Calculated properties

Formula; Symmetry; System; Functional; Remark; Result; lab value
tetragonal ordered SrHf0.5Ti0.5O3; I4/m, No. 87; -; r²SCAN+rVV10; -; volume 12.7 Å³ per atom; -
tetragonal Bi4Au2O9; P-421c, No. 114; -; a fit to the RPA's screening (on r²SCAN's bands); -; range-separation parameter of the model dielectric function 1.32 Å⁻¹; -
trigonal Ni2Cr2Ti2O9; P-3c1, No. 165; -; r²SCAN+U; -; "theoretical density 5.13 g/cm³; energy relative to competing phases 34 meV per atom"; -
rhombohedral CdSn2I6; R-3, No. 148; -; r²SCAN+rVV10; -; formation energy per atom -0.58 eV/atom; -
rhombohedral Ti3NbN4; R3m, No. 160; -; r²SCAN with the coupling to phonons; -; linear specific heat coefficient γ_el (r2SCAN, incl. any SOC correction) 11.07 mJ/(mol K²); -
monoclinic Bi2GaO5; C2/c, No. 15; -; r2SCAN meta-GGA; -; "reflectance difference between polarizations at 633 nm 5 points; mean interband contribution to Im ε between 800 and 2500 nm 4.4; ⟨σ_abs⟩/V over the 700–1350 nm band for a small sphere in H₂O 7.8 μm² per μm³; ⟨σ_abs⟩/V over the 400–700 nm band for a small sphere in H₂O 3.6 μm² per μm³"; -
magnesium metasilicate post-perovskite; -; -; r2SCAN meta-GGA; -; "G 130 GPa; Young's modulus 326 GPa"; "MgSiO3 (perovskite (GdFeO3 type), Pnma): shear modulus = 184.2 GPa (Hill average); MgSiO3 (phase not stated): Young's modulus = 90 GPa (ceramic)"
Lu2HfS5; C2/m; temperature: 300; Boltzmann equation in PET-MAD, on a structure that the potential relaxed and DFT didn't; -; "MLIP-BTE fraction of phonon thermal conductivity arising from intermode tunneling at 300 K 2.00 %; 4-phonon scattering normalised by total scattering for heat-transporting modes at 300 K (phonon Boltzmann equation, MLFF) 7.0 %; Λ_50 at 300 K (phonon BTE, MLIP) 62.4 nm; a-axis lattice thermal conductivity at 300 K (BTE, machine-learned potential) 2.56 W m-1 K-1; lattice thermal conductivity along the b axis at 300 K from the Boltzmann transport equation with a machine-learning potential 8.77 W m-1 K-1; κ_L,c(300 K) from MLIP + phonon BTE 5.60 W m-1 K-1"; -
C15 TaV2; -; -; r²SCAN+rVV10; -; volume 14.8 Å³ per atom; volume = 15.29 Å³/atom (diffraction)
orthorhombic Na4Hf3O7(O2); P212121, No. 19; -; r²SCAN0; -; calculated energy band gap 7.46 eV; -
tetragonal MgIn2I4; P42/mbc, No. 135; (100) surface; r2SCAN meta-GGA; -; E_surf 0.05 J/m²; -
Be2SeS; P-4m2; -; HSE06 hybrid DFT; -; calculated energy band gap 3.41 eV; -
hexagonal Co3Ge2Si; P-6, No. 174; -; r2SCAN meta-GGA; -; "theoretical density 7.42 g/cm³; energy relative to competing phases 69 meV per atom; cohesive energy (E_coh) 4.59 eV/atom; density of states at the Fermi energy 0.26 per eV per atom"; -
NiTiSi2O7; P1; temperature: 300; Boltzmann equation in r²SCAN+U; without scattering by spins; "Tr(κ_ph)/3 at 300 K from the phonon Boltzmann equation at the r2SCAN+U level 5.61 W m-1 K-1; lattice thermal conductivity κ_l along the lowest-conductivity direction, calculated with r²SCAN+U at 300 K 4.90 W m-1 K-1; ratio of κ_ph along the most conductive direction to that along the least conductive (300 K, Boltzmann equation, r²SCAN+U) 1.28"; -
MgRh2S4; Fd-3m; -; DD-r²SCANH with spin-orbit coupling; -; calculated energy band gap 1.93 eV; -
trigonal NbBe2C2; P-3m1, No. 164; -; DFT (PBEsol); -; formation energy per atom -0.35 eV/atom; -
orthorhombic MnTi2O6; Pnnm, No. 58; -; r2SCAN meta-GGA; -; "theoretical density 4.54 g/cm³; energy relative to competing phases 16 meV per atom; cohesive energy (E_coh) 6.15 eV/atom"; -
rock-salt zinc(II) oxide; -; -; r2SCAN meta-GGA; -; "theoretical density 6.96 g/cm³; energy relative to competing phases 103 meV per atom; cohesive energy (E_coh) 3.69 eV/atom"; "density = 6.91 g/cm³ (rock salt); ZnO (P63mc): cohesive energy = 174 kcal/mol, or 3.77 eV per atom (four-coordinate structure)"
ZnBeSe2; I-42d; -; DD-r²SCANH with spin-orbit coupling; -; calculated energy band gap 3.92 eV; -
pyrochlore yttrium dititanate; Fd-3m, No. 227; -; r²SCAN+rVV10; -; volume 11.6 Å³ per atom; volume = 11.70 Å³/atom (293 K, diffraction)
monoclinic Sr2Ni3O8; C2/m, No. 12; -; r²SCAN+U; -; calculated smallest direct gap 1.34 eV; -
rhombohedral SrY3Te4; R3m, No. 160; -; r²SCAN+rVV10; -; formation energy per atom -1.64 eV/atom; -
monoclinic MgIn4Se7; C2, No. 5; -; HSEsol; -; calculated energy band gap 1.70 eV; -
rhombohedral Na6LaSb3; R-3m, No. 166; (0001) surface; r2SCAN meta-GGA; -; E_surf 0.35 J/m²; -
monoclinic InSb2Se; C2/m, No. 12; -; rev-vdW-DF2; -; formation energy per atom -0.18 eV/atom; -
Cu12Be3Si4; I-43d; -; r2SCAN meta-GGA; -; magnetization M 0.00 μB per atom; -
monoclinic Pt4IrSe4; P21/c, No. 14; (001) surface; r2SCAN meta-GGA; -; E_surf 0.54 J/m²; -
cubic LiAlSi; F-43m, No. 216; (110) surface; r2SCAN meta-GGA; -; electron work function 3.90 eV; -
monoclinic Ir2Pt3P10; Pc, No. 7; -; r2SCAN meta-GGA; -; volume 15.5 Å³ per atom; -
AcMg2Bi2; P-3m1; -; r²SCAN+rVV10; -; "Drude plasma frequency for E ∥ a 4.34 eV; plasma frequency along the b axis 4.34 eV; plasma energy along the c direction 1.29 eV; maximum plasma frequency over all directions 4.34 eV"; -
Y7ZrW4N16; R-3m; (10-14) surface; r2SCAN meta-GGA; -; electron work function 4.43 eV; -
tetragonal RbAuH3; I4/mmm, No. 139; (100) surface; r²SCAN+rVV10; -; E_vac − E_VBM 5.14 eV; -